How well do first-principles methods describe HgV2O6 (Pbca)?

Volume
- calculated, r2SCAN+D4: 11.63 Å³/atom
- calculated, r2SCAN meta-GGA: 11.74 Å³/atom
- calculated, r2SCAN+rVV10: 11.53 Å³/atom
- expt.: 11.81 Å³/atom (diffraction)
- expt.: 11.69 Å³/atom (293 K, diffraction)